cubic ScNiAs in F-43m was studied in HSE06 with spin-orbit coupling, where its difference between the direct and fundamental band gaps (HSE06+SOC) equals 0.93 eV and its E_g(HSE06) − E_g(HSE06+SOC) equals 0.03 eV. Si: the Si(001) surface with 6 F added, structure 49c93b was studied in PBEsol, where its energy change from the start equals 0.93 eV. Within PBEsol, InP: the InP(110) surface with 2 O and 2 H added, and 3 In removed, structure 8b1f9a is found to have an energy change from the start of 0.34 eV. Within r2SCAN, orthorhombic Li2MgGeO4 in Pnma is found to have a ρ_calc of 3.35 g/cm3, an energy above the convex hull of competing phases of -13 meV atom⁻¹ and a cohesive energy (E_coh) of 4.87 eV per atom. Within DD-RSH-CAM, monoclinic HgBe2F6 in C2/c is found to have a bandgap calculated with the DD-RSH-CAM functional of 9.28 eV. Within r²SCAN+rVV10, hexagonal Tl3AsO4 in P63 is found to have a net spin moment of 0.0 μ_B/atom. Within r2SCAN, tetragonal Tb2Pd2Pb in P4/mbm is found to have a volume per atom of 22 Å3/atom. When it is measured, the volume is 22.15 Å³/atom (diffraction). Within a learned potential, harmonic, on a structure that the potential relaxed and DFT didn't, orthorhombic BiIrWO6 in Pna21 is found to have a lowest Γ-point optical phonon frequency from a machine-learned potential (negative if imaginary) of 41 cm^-1, a highest Γ-point phonon frequency without LO-TO splitting (machine-learning potential) of 907 cm^-1, a lowest cell-doubling zone-boundary phonon frequency (MLIP, imaginary modes shown as negative) of 30 cm^-1, a wavenumber of the largest imaginary mode from a machine-learned force field (written as negative, 0 if absent) of 0 cm^-1, an upper limit of the phonon spectrum predicted by an ML potential of 907 cm^-1 and an average phonon frequency from a machine-learning interatomic potential of 362 cm^-1.